{"formula": "Ag2 Ca1 O4", "sg": "#88", "xc": "r²SCAN", "formation energy [eV/atom]": -1.1}
{"formula": "Al4SiC4", "sg": "P63mc", "xc": "diffusion Monte Carlo on cohesion (with LDA's fixed nodes, against r2SCAN)", "DMC correction to the cohesive energy [eV/atom]": -0.05}
{"formula": "LiVF5", "sg": "C2/c", "xc": "r2SCAN+U", "crystal density [g/cm^3]": 2.96, "formation energy with respect to competing phases [meV atom⁻¹]": 14}
{"formula": "Sc2TeSe2", "sg": "Fddd", "xc": "r2SCAN+rVV10", "formation energy [eV/atom]": -1.8}
{"formula": "KAg2Te2", "sg": "P21/m", "xc": "r2SCAN+rVV10", "formation energy [eV/atom]": -0.5}
{"formula": "HfVO4", "sg": "C2/m", "xc": "HSE06", "computed minimum direct band gap [eV]": 3.18}
{"formula": "CuIn3Sb2Te2", "sg": "P-4m2", "xc": "HSE06", "computed band gap [eV]": 0.6}
{"formula": "Cu2 Ga2 S3 Te1", "sg": "#5", "xc": "HSE06", "computed minimum direct band gap [eV]": 1.81, "computed electronic band gap Eg with SOC included [eV]": 1.77}
{"formula": "As1 Fe1 Mn2 O6", "sg": "#14", "xc": "r²SCAN", "volume [Å^3/atom]": 10}
{"formula": "Cr2SiO4 (chromous orthosilicate)", "sg": "#70", "xc": "r2SCAN+U", "formation energy [eV/atom]": -2.4}
{"formula": "Ag1 Cu1 I2", "sg": "#122", "xc": "r²SCAN", "net magnetization [μB/atom]": 0.0}
{"formula": "Ge2 Ir1", "sg": "#225", "case": "(111) surface plane", "xc": "r²SCAN", "specific surface energy [J m⁻²]": 0.8}
{"formula": "Ga2 N1 Ti6", "sg": "#164", "xc": "r²SCAN", "bulk modulus K [GPa]": 139}
{"formula": "Ag2CuVTe4", "sg": "P-42m", "xc": "r2SCAN+rVV10", "volume [Å^3/atom]": 29}
{"formula": "Sb3 Se4", "sg": "#12", "xc": "optB86b-vdW", "volume [Å^3/atom]": 28}
{"formula": "Cd1 Ga2 Ge1 N4", "sg": "#121", "xc": "r²SCAN", "volume [Å^3/atom]": 12}
{"formula": "Sb1 Sc1 Te3", "sg": "#160", "case": "(0001) surface plane", "xc": "r²SCAN", "remark": "may be polar", "specific surface energy [J m⁻²]": 0.1}
{"formula": "Ca3 O1 Zn1", "sg": "#221", "case": "(210) surface plane", "xc": "r²SCAN", "specific surface energy [J m⁻²]": 0.8}
{"formula": "Fe4 O9 Ti2", "sg": "#9", "case": "(10-1) surface plane", "xc": "r²SCAN", "specific surface energy [J m⁻²]": 1.1}
{"formula": "ThFeSi3", "sg": "I4mm", "xc": "r²SCAN", "net magnetization [μB/atom]": 0.0}
{"formula": "cubic double perovskite barium magnesium tungstate", "xc": "r²SCAN", "bulk modulus K [GPa]": 135, "experiment": "bulk modulus = 137 GPa (powder, high-pressure equation of state)"}
{"formula": "N3 Ti2 Zr2", "sg": "#166", "case": "double counting: following, bands: r2scan, kelvin: 600", "xc": "r2SCAN+DMFT at 600 K", "magnetic-ion contribution to the states at the poorer edge of the DMFT gap (0 if there is no gap or a wide band sets it) [%]": 0.00}
{"formula": "NaSCN", "sg": "Pnma", "case": "(011) surface", "xc": "r²SCAN", "ionization potential [eV]": 6.2}
{"formula": "Ag1 La1 Mg1", "sg": "#189", "xc": "revTPSS", "formation energy [eV/atom]": -0.2}